Calculated properties

Crystal & Symmetry & System & experiment & Theory & Remark & Result \\
\hline
Rb4V2O7 & C2/m & start: HSE06 & - & GW (G0W0 from HSE06) & - & computed VBM–CBM gap 6.64 eV \\
double perovskite Sr2AlTaO6 & Fm-3m & - & - & HSE06 & - & computed VBM–CBM gap 5.23 eV \\
ZrWMo & Imma & (101) surface & - & PBEsol & - & work function Φ 3.23 eV \\
Li15CuNi4(PO4)8 & P1, #1 & - & - & r2SCAN+U & - & formation energy from the elements -2.38 eV per atom \\
Cs3LaF6 & Ia-3 & compare: mixture & - & LDA & - & band gap calculated within the local density approximation 5.35 eV \\
Ca2ZnSn2O7 & Cmc2_1, #36 & - & - & r2SCAN+rVV10 & - & bulk modulus B 146 GPa \\
BaZnOS & Cmcm, #63 & - & band gap = 3.9 eV (powder, diffuse reflectance) & HSE06 & - & computed minimum direct energy gap 3.65 eV; computed band gap including spin-orbit coupling 3.40 eV; theoretical density 5.31 g/cm3; energy above the convex hull of competing phases 2 meV per atom \\
KNaBi2Ti2O8 & P2_1, #4 & - & - & HSE06 & - & computed VBM–CBM gap 3.92 eV \\
Ba2TiO4 & Fmm2, #42 & - & - & r2SCAN for the defects, against the other code's G0W0 band edges & - & p-type pinning level above the G0W0 valence band edge 1.11 eV; n-type dopability limit EC − EF (EC from one-shot GW) -0.89 eV \\
ScZr3N4 & Pm-3m, #221 & neutral missing nitrogen atom (VN) & - & r2SCAN & - & change in total cell magnetization due to one vacancy 0.00 Bohr magnetons \\
NaFe4Ge2 & P4_2/mnm, #136 & - & - & r2SCAN & - & average volume per atom 15.1 Å3/atom \\
Fe3Pd & Fm-3m, #225 & - & - & r2SCAN & - & total magnetic moment per atom 2.31 μB per atom \\
CsCl-type LaZn(110) surface & - & - & - & r2SCAN & - & E_surf 0.83 J/m² \\
MnScCrO8 & Pmmn, #59 & - & - & r2SCAN+rVV10 & - & formation energy from the elements -1.98 eV per atom \\
LuScMg4Rh4 & Cmmm & (010) surface & - & RPBE & - & ΔE_H (RPBE) -0.03 eV; ΔE_O (RPBE) -0.59 eV; DFT-RPBE ΔΔE_ads(H − O) 0.56 eV \\
Ba4C7 & P2_12_12_1, #19 & - & - & r2SCAN+rVV10 & - & average volume per atom 21.0 Å3/atom \\
Rh2(TeO3)3 & Pnma, #62 & - & - & r2SCAN & - & shear modulus 45 GPa; E-modulus 115 GPa \\
LiSn4Se4S4(211) surface & F-43m, #216 & - & - & r2SCAN & - & E_surf 0.27 J/m² \\
Sr3GaN3 & P6_3/m, #176 & - & - & r2SCAN & - & average surface energy of the equilibrium crystal shape 0.81 J/m²; flatness of the equilibrium crystal shape 1.41; elongation of the crystal's equilibrium form 1; sphericity Ψ of the equilibrium particle shape 0.92; formation energy ΔEf for a 5 nm crystallite -0.677 eV per atom \\
RhSn12Ge2SbO32 & Fmmm, #69 & - & - & HSE06 & - & total magnetic moment per atom 0.00 μB per atom \\
Ba5BeB2N6 & P4/mmm, #123 & neutral missing barium atom (VBa) & - & r2SCAN+rVV10 & unsure & change in total cell magnetization due to one vacancy 0.00 Bohr magnetons \\
SiS2 & P4_2/nmc, #137 & - & - & r2SCAN & - & bulk modulus B 28 GPa \\
NiAs-type MgS & P6_3/mmc, #194 & - & - & HSE06+D3 & - & computed VBM–CBM gap 4.56 eV \\
Co2BeAl(110) surface & Fm-3m, #225 & spin polarization neglected & - & PBEsol & - & E_surf 2.77 J/m² \\
Ba18Bi11O44(PO4) & P1, #1 & - & - & HSE06 & - & computed VBM–CBM gap 2.54 eV \\
Na2MoO4 & Fd-3m, #227 & - & formation enthalpy = -1468 kJ/mol (298.15 K, solution calorimetry) & r2SCAN & - & formation energy from the elements -2.24 eV per atom \\
LiTiTa2N4(0001) surface & P-3m1, #164 & - & - & r2SCAN & - & work function Φ 2.27 eV \\
alpha-quartz GeO2 & - & ion: H, by: interstitial, directions: 1 & - & a learned potential (on structures that it relaxed and DFT didn't) & - & Em (H_i, lowest-barrier path, MLIP) 0.36 eV \\
TiRe2O6 & Pbcn, #60 & - & - & r2SCAN+U & - & shear modulus 123 GPa; E-modulus 318 GPa \\
Ga3Al4SbAs4P2 & Imm2 & (172) surface & - & r2SCAN & - & E_surf 0.78 J/m² \\
Ru2IrPt2Au2 & Pnma, #62 & - & - & r2SCAN & - & formation energy from the elements 0.01 eV per atom \\
Be2GeSiBN5(10-3) surface & C2, #5 & - & - & r2SCAN & - & E_surf 2.55 J/m² \\